How well do first-principles methods describe collapsed tetragonal LaFe2As2 (I4/mmm)?

Lattice constant c
- calculated, DFT (PBEsol): 10.68 Å
- lab: 11.732 Å (polycrystal, 295 K, powder X-ray diffraction)
- lab: 11.714 Å (ThCr2Si2 type)

Band gap
- calculated, DFT-LDA: 0.00 eV
- calculated, LAK: 0.00 eV
- calculated, WC: 0.00 eV
- calculated, AM05: 0.00 eV
- calculated, DFT (PBEsol): 0.00 eV
- lab: 0 eV (ThCr2Si2 type, a metal, no gap)

Lattice constant a
- calculated, DFT (PBEsol): 3.95 Å
- lab: 3.938 Å (polycrystal, 295 K, powder X-ray diffraction)
- lab: 3.938 Å (ThCr2Si2 type)